DFT results

formula; space group; case; method; computed band gap [eV]; experimental value
zirconium titanate (ZrTiO₄); C2; +3% biaxial strain parallel to (001), zero out-of-plane strain; evGW0@PBEsol; 5.3; unstrained ZrTiO4 (alloy, Pbcn): band gap 3.65 eV (diffuse reflectance at room temperature)
Ti-Ta-W-Mo compound TiTaWMo; Pm; -; HSE12s; 0.0; -